DFT results

* Ti5Sn3 (P63/mcm): SevenNet-0 (machine-learned potential) atomic volume 19 Å3/atom [experiment: volume 19.13 Å³/atom (diffraction)]
* Mo2RhCu5 (Amm2): r2SCAN crystallographic density Dx 9.832 g/cc, mean nearest-neighbor separation 2.546 Å, a-axis lattice constant 4.248 Å, lattice parameter b 5.305 Å, length of lattice vector c 9.180 Å, ⟨d⟩ from the Cu site to its 12 NNs 2.633 Å
* ScHfNO2 (I212121), (001)-plane biaxial strain: -1%: mBJ hole eff. mass (directional harmonic avg.) 1.070 m_e
* ilmenite-type LiNbO3, +2.25% uniaxial deformation along [1-100]: HSE06 (remark: doubtful) hole eff. mass (directional harmonic avg.) 1.765 m_e
* ZrNiAs (Cmcm), (001)-plane biaxial strain: -0.8%: LDA N(E) within ~0.2 eV of EF 0.756 states/eV per atom
* SnV2Te4 (C2/m): BEEF-vdW (remark: doubtful: it includes the strain energy of another functional's geometry) formation energy -0.2 eV atom⁻¹
* C4H8N2O2Se (P-1), (010)-plane biaxial strain: -1%: r2SCAN+D3(BJ) E(ε) − E(0) 0.110 meV atom⁻¹, average in-plane stress (σxx + σyy)/2 (tensile > 0) -0.223 GPa
* PbS (I4/mmm): r2SCAN+rVV10 formation energy -0.6 eV atom⁻¹ [experiment: PbS (Fm-3m): formation enthalpy -100 kJ/mol (298 K)]